DFT results

compound; space group; case; theory; remark; result; observed
Cu2InGaO4; R-3m; -; r²SCAN+D3(BJ)-ATM; doubtful; harmonic average of the effective mass of holes over crystal directions 2.966 m0; -
tetragonal Ag4S3; I4_1/amd; -; PET-OMat-S (machine-learned potential); -; formation enthalpy 0.00 eV per atom; -
monoclinic K2AgAuS2; C2/m; -; r²SCAN; -; electron band mass 0.42 m0; -
tetragonal Ni3Au4; I4/mmm; uniaxial [100] strain of +1.2%; GGA-PBEsol; -; total magnetic moment per atom 0.13 μB/atom; -
orthorhombic NiPt3Se4; Fmmm; -; AM05; -; computed energy band gap 0.00 eV; -
orthorhombic MnFe2; Fmmm; (001) in-plane biaxial strain of +1.6%, no out-of-plane cell relaxation; GGA-PBEsol; -; "average nearest-neighbor distance 2.423 angstrom; shortest Mn–neighbor distance in the first coordination shell 2.423 angstrom; longest center-to-vertex distance in the Mn coordination polyhedron 2.433 angstrom"; -
tetragonal Fe2NiB2; P4/mbm; -; BLYP; -; "density of states N(E) averaged over approximately EF ± 0.2 eV 0.768 states/eV per atom; spin polarisation in the vicinity of the Fermi level -13.94 %; largest local magnetic moment (spin contribution) 1.679 Bohr magnetons"; -
wurtzite cadmium(II) telluride; -; +4.5% shear deformation between [0001] and [11-20]; WC; -; computed direct band gap 0.510 eV; CdTe (P63mc): band gap = 1.47 eV (film, UV-Vis absorption)
hexagonal Sc3Pd2Sn4; P-6; -; LAK; doubtful: it includes the strain energy of another functional's geometry; formation enthalpy -0.48 eV per atom; -
Ni2PtSi; Pmma; -; DFT-LDA; doubtful: it includes the strain energy of another functional's geometry; formation enthalpy -0.42 eV per atom; -
monoclinic Ag2SiTe3; Cm; +4.5% shear deformation between [100] and [010]; PET-MAD-S 1.6 (machine-learned potential); -; "ΔE vs. the undeformed cell 1.130 meV/atom; shearing stress (τ) 0.276 GPa"; -
tetragonal Ti2Rh8Zn3InGa2; I4/mmm; -; r²SCAN+rVV10; doubtful: it includes the strain energy of another functional's geometry; formation enthalpy -0.74 eV per atom; -
orthorhombic MnFe4Pt3; Pmm2; using the MnFe4Ni3 cell parameters; HSEsol; doubtful: the cell isn't fully relaxed; total magnetic moment per atom 2.18 μB/atom; -
tetragonal SrFeAlSe4; P4/nbm; -; AM05; -; "density of states N(E) averaged over approximately EF ± 0.4 eV 0.404 states/eV per atom; spin polarisation in the vicinity of the Fermi level -2.74 %; largest local magnetic moment (spin contribution) 3.512 Bohr magnetons"; -
trigonal La2NOCl; P3m1; -; DD-RSH-CAM; -; computed energy band gap 4.15 eV; -
hexagonal tantalum(IV) telluride (TaTe2); P6_3/mmc; -; LDA (VWN); -; density of states N(E) averaged over approximately EF ± 0.4 eV 0.633 states/eV per atom; -
Ba2IrAuIn4; Amm2; -; PET-OMat-S (machine-learned potential); without LO-TO splitting; highest Γ-point phonon frequency 138 cm-1; -
Pt6Zn3Al2Ga; Cmmm; -; GGA-PBEsol; -; V/N 14.2 A^3/atom; -
Cu2Cr3TaS8; R-3m; spins parallel; TM; -; total magnetic moment per atom 0.62 μB/atom; -
trigonal Cu7Ag2; P-31m; +3% shear deformation between [0001] and [1-100]; GGA-PBEsol; -; computed energy band gap 0.00 eV; -
trigonal Mo2Re2S3Te5; P3m1; at p = 2 GPa; r²SCAN; -; "density of states N(E) averaged over approximately EF ± 0.4 eV 0.383 states/eV per atom; spin polarisation in the vicinity of the Fermi level 21.23 %; largest local magnetic moment (spin contribution) 0.617 Bohr magnetons"; -
tetragonal Na2AgAsS4; I-4; -; HSE; -; formation enthalpy -0.61 eV per atom; -
orthorhombic La2Cu2AlGa5; Amm2; uniaxial [001] strain of +2.4%; PET-OMat-S (machine-learned potential); -; V/N 19.6 A^3/atom; -
trigonal Ca6SO2I6; P-31m; -; SevenNet-l3i5+D3(BJ) (machine-learned potential); -; lowest optical phonon frequency at Γ (imaginary shown as negative) 26.09 cm-1; -
URhGa; P-62m; -; DFT-LDA; -; "density of states N(E) averaged over approximately EF ± 0.2 eV 1.796 states/eV per atom; spin polarisation in the vicinity of the Fermi level 52.58 %; largest local magnetic moment (spin contribution) 1.400 Bohr magnetons"; -
rhombohedral Mg3S2Se; R3m; -; GGA-PBEsol; -; formation enthalpy -1.35 eV per atom; -
Mg2AgAlTe4; I-42m; -; r²SCAN+rVV10; -; electron band mass 0.17 m0; -
defect chalcopyrite manganese selenogallate; -; uniaxial [001] strain of -0.5%; GGA-PBEsol; -; "photon energy at which the absorption coefficient reaches 10 μm⁻¹ 2.241 eV; reflectivity at 589 nm 32.74 %; RI at 589 nm 3.658; extinction coefficient κ (λ = 589 nm) 0.240; RI at 193 nm 1.867; extinction coefficient κ (λ = 193 nm) 1.998"; -
monoclinic WAlO4; C2/m; -1.2% isotropic strain within the (001) plane; GGA-PBEsol; doubtful; electron band mass 3.15 m0; -
WRh3; Pm-3m; -; vdW-DF-cx; -; "density of states N(E) averaged over approximately EF ± 0.2 eV 0.746 states/eV per atom; average Fermi velocity 3.878 10⁵ m/s; energy difference ΔE with respect to the P63/mmc phase 59.09 meV/atom"; -
hexagonal MoIr3Co2; P-6m2; using the MoCu3Co2 cell parameters; PBEsol+SOC; -; computed energy band gap 0.00 eV; -
rhombohedral CrB3; R-3m; using the MoB3 cell parameters; GGA-PBEsol; -; "modulus of rigidity (Hill average) 142.1 GPa; VRH-averaged elastic modulus E 319.4 GPa; elastic constant C11 433.1 GPa; elastic constant C12 80.18 GPa; elastic constant C13 48.40 GPa; elastic constant C33 177.0 GPa"; -